- L12 VPt3, +3% [001] uniaxial strain: DFT-LDA volume per atom 14 Å^3/atom; vs measured: unstrained VPt3 (Pm-3m): volume 14.49 Å³/atom (diffraction)